Calculated properties

galena (PbS) in Fm-3m; DFT (r2SCAN); mean atomic volume 26.6 A^3/atom; vs expt.: volume 25.91 Å³/atom (150 K, diffraction)
hexagonal ScB₂Sb₃ in P-6m2; PBE+D3(BJ); mean atomic volume 22.6 A^3/atom
monoclinic Mg₂GeTiO₆ in Cc, at the lattice parameters of Mg₂GeSiO₆; DFT (r2SCAN); m_h* (harmonic average over directions) 3.027 m_0
trigonal TiLuO₃ in P3m1, under an applied pressure of 5 GPa; DFT-PBE; DOS within ~0.2 eV of E_F 0.407 states/eV per atom; spin polarisation of the electronic states near the Fermi level 96.99 %; largest single-site spin moment (m_max) 0.875 Bohr magnetons